Computed values

PBE run on cubic LiPbTiH6 (F-43m, cubic), +2% biaxial strain in the (001) plane, other dimensions held finished: mean distance to the nearest neighbour = 1.942 Å, shortest distance from Li to its first shell of neighbours = 1.900 Å, longest distance from Li to its first shell of neighbours = 1.964 Å
MACE-MPA-0 (machine-learned potential) run on tetragonal Mn2CoNi2 (I4mm, tetragonal) finished: shear modulus (Hill average) = 86.51 GPa, Young's modulus (Hill average) = 224.8 GPa, elastic constant C11 = 330.3 GPa, elastic constant C12 = 79.35 GPa, elastic constant C13 = 150.5 GPa, elastic constant C33 = 259.8 GPa
PET-OMAD-S+D3(BJ) (machine-learned potential) run on orthorhombic MgZn2O3 (Cmc2_1, orthorhombic), +2% biaxial strain in the (010) plane finished: energy relative to the unstrained cell = 5.131 meV/atom, mean in-plane stress, positive in tension = 3.506 GPa
r2SCAN run on zinc-blende AlAs (F-43m) finished: volume = 23 Å³ per atom [experimental value: volume = 22.67 Å³/atom (diffraction)]
PBEsol run on cubic copper (Cu) (Fm-3m, cubic), +0.8% uniaxial strain along [110] finished: calculated band gap = 0.0 eV [experimental value: unstrained Cu (Fm-3m): band gap = 0 eV (a metal, no gap)]
MACE-MPA-0 (machine-learned potential) run on Co3Cu2 (Immm), +1.6% uniaxial strain along [100], other dimensions held finished: energy relative to the unstrained cell = 2.444 meV/atom, uniaxial stress, positive in tension = 4.197 GPa
PBEsol run on cubic titanium diselenide (TiSe2) (Fm-3m, cubic), at 2 GPa finished: calculated band gap = 0.0 eV [experimental value: TiSe2 (1T, normal state (1x1x1), P-3m1) at ambient pressure: band gap = 0.07 eV (300 K, earlier equilibrium experiments)]
r2SCAN run on zinc-blende silver iodide, started as zinc blende (remark: doubtful: it includes the strain energy of another functional's geometry) finished: energy relative to the P4/nmm structure = -14.34 meV/atom
MACE-MPA-0 (machine-learned potential) run on Ti2NbRu3 (P4/mmm) finished: shear modulus (Hill average) = 71.62 GPa, Young's modulus (Hill average) = 193.7 GPa, elastic constant C11 = 365.9 GPa, elastic constant C12 = 123.4 GPa, elastic constant C13 = 175.2 GPa, elastic constant C33 = 284.8 GPa
PET-MAD-S 1.6 (machine-learned potential) run on tetragonal ordered MgS0.8Te0.2 (I-4m2, tetragonal) finished: formation energy = -1.5 eV per atom
PET-OMAD-S (machine-learned potential) run on orthorhombic SnSi2C3 (Imm2, orthorhombic) finished: volume = 14 Å³ per atom
r2SCAN run on orthorhombic MgZn2Se3 (Pmm2, orthorhombic) finished: hole mass (harmonic mean over directions) = 0.368 m_e
PBE+D3 run on rhombohedral CuCNSe (R3m, rhombohedral) finished: mean electron effective mass = 0.51 electron masses
PBE run on MgZnO2 (R3m), -1% biaxial strain in the (10-10) plane finished: energy relative to the unstrained cell = 1.565 meV/atom, mean in-plane stress, positive in tension = -1.894 GPa
PBE+D3(BJ) run on hexagonal gallium arsenide (GaAs) (P6_3/mmc, hexagonal), at 4 GPa finished: density of states at the Fermi level = 0.387 states/eV per atom, mean Fermi velocity = 8.786 10⁵ m/s
LDA run on rhombohedral ordered Sn0.5Ge0.25Si0.25 (R3m, rhombohedral) finished: lattice constant a = 4.216 Å, lattice constant c = 21.15 Å, density = 5.173 g/cm³, mean distance to the nearest neighbour = 2.559 Å, shortest distance from Ge to its first shell of neighbours = 2.523 Å, longest distance from Ge to its first shell of neighbours = 2.623 Å